When the (0 0 1) surface plane of PtCu2Al2 in C2/m, no. 12 (slab thickness = 8.9 Å) is calculated with PBEsol, the density of electronic states g(E) within roughly 0.2 eV on either side of the Fermi level is 0.323 states/eV per atom.
We ran PBEsol on ordered NiGe0.5Si0.5 in Pmn2_1, no. 31 and found that its atomic volume is 12.5 Å³/atom.
We ran LDA on the (11-20) surface plane of MoRu in P-6m2, no. 187 (slab thickness = 8.3 Å) and found that its density of electronic states g(E) within roughly 0.2 eV on either side of the Fermi level is 1.028 states/eV per atom.
We ran PBE on the (010) surface of Ga3Al2P5 in Cm (5.7 Å film) and found that its EA is 5.10 eV.
In the lab, InSe (layered, R3m) shows an electron affinity of 4.45 eV (few layers). We ran LDA on a nanosheet of InSe (indium monoselenide) in R3m, no. 160 (3 ML) and found that its EA is 5.04 eV.
We ran r2SCAN on ordered AlP0.75As0.25 in R3m, no. 160 (remark: doubtful: it includes the strain energy of another functional's geometry) and found that its E_f is -0.71 eV/atom.
When a nanosheet of Mo3WSe6Te2 is calculated with PBE (remark: doubtful), the valence band maximum below the vacuum level is 4.94 eV.
When the (0 1 0) surface plane of monoclinic gallium(III) selenide (slab thickness = 6.0 Å) is calculated with r2SCAN+D3(BJ), the EA is 4.11 eV.
When Al4GaN5 in R3m is calculated with r2SCANh, the theoretical widest DOS gap near the Fermi level E_F is 4.163 eV and the theoretical occupied-unoccupied gap is 4.163 eV.
When the (100) surface of RuNiGe2 in P21 (14.1 Å film) is calculated with PBEsol, the density of electronic states g(E) within roughly 0.2 eV on either side of the Fermi level is 0.432 states/eV per atom.
We ran PBE+D3(BJ) on a nanosheet of Hf2TiS6 in C2/m, no. 12 (2 ML) and found that its mean NN distance is 2.477 Å, its separation of the outermost nuclei along the surface normal is 8.707 Å and its average interlayer spacing is 5.718 Å.
When Co replacing vanadium (site 1 of 2) in VWN2 in P-6m2, no. 187 (11.1% Co doping) is calculated with PBEsol, the density of electronic states g(E) within roughly 0.4 eV on either side of the Fermi level is 0.445 states/eV per atom, the near-E_F spin polarization is -7.15 %, the M_tot per cell is 2.168 Bohr magnetons and the largest local spin magnetic moment μ_spin is 1.476 Bohr magnetons.
When the (101) surface of Ca4SiGe in P4/mmm (16.4 Å film) is calculated with RPBE, the EA is 2.09 eV.
We ran PBEsol on Cl substituting for O (site 1 of 3) in ScLuAl2O6 in P-3m1 (1 in 18) and found that its M_tot per cell is 0.938 Bohr magnetons and its largest local spin magnetic moment μ_spin is 0.232 Bohr magnetons.
When the (110) surface of CsCl-type LiAg in Pm-3m (11.1 Å film) is calculated with PBEsol (remark: doubtful: it includes the strain energy of another functional's geometry), the specific surface energy is 0.74 J/m2.
We ran HSE06@PBE on C3Si3N8 in Pm, no. 6 and found that its theoretical bandgap is 3.74 eV.
Experimentally, Sc2Si2O7 (C2/m) has a volume of 11.47 Å³/atom (diffraction). We ran PW91 on thortveitite (Sc2Si2O7) in C2/m and found that its atomic volume is 11.7 Å³/atom.
As measured, GeSe (Pnma) has a band gap of 1.26 eV (nanostructure, 4 layers, diffuse reflectance). When a nanosheet of α-germanium selenide in Pnma, no. 62 (2 ML) is calculated with HSE06@PBE, the theoretical bandgap is 1.45 eV.
When La4BiSb3 in Pm-3m is calculated with PBE, the cell parameter a is 6.572 Å.
Measurements on K (bcc, Im-3m) find a mean surface energy of 0.149 J/m². When the (0001) surface plane of hcp potassium in P6_3/mmc, no. 194 (slab thickness = 11.7 Å) is calculated with PET-OMAD-S (machine-learned potential), the specific surface energy is 0.06 J/m2.
When the (0 1 0) surface plane of Ta2NbP3 in Amm2, no. 38 (slab thickness = 9.9 Å) is calculated with PBEsol (remark: doubtful: the cells may differ in a second way, such as a distortion that only some of them made, so their differences needn't come from the stated change), the specific surface energy is 2.78 J/m2.
We ran MACE-MPA-0 (machine-learned potential) on wurtzite SiGe in P63mc and found that its atomic volume is 21.9 Å³/atom.
We ran PET-MAD-S 1.6 (machine-learned potential) on Ge3Sb2Se2STe3 in Cm, no. 8 (remark: doubtful: the cell and its end members may not have kept one structure) and found that its excess enthalpy over a mechanical mixture of Cm Ge3Sb2Se3Te3 and Cm Ge3Sb2S3Te3 is 7.348 meV atom⁻¹.
When undoped HfO2 (monoclinic, P21/c) is measured, the band gap is 6.0 eV (approximate). When Zr replacing Hf in monoclinic hafnium oxide (25% Zr doping) is calculated with PBE, the theoretical widest DOS gap near the Fermi level E_F is 3.741 eV and the theoretical occupied-unoccupied gap is 3.741 eV.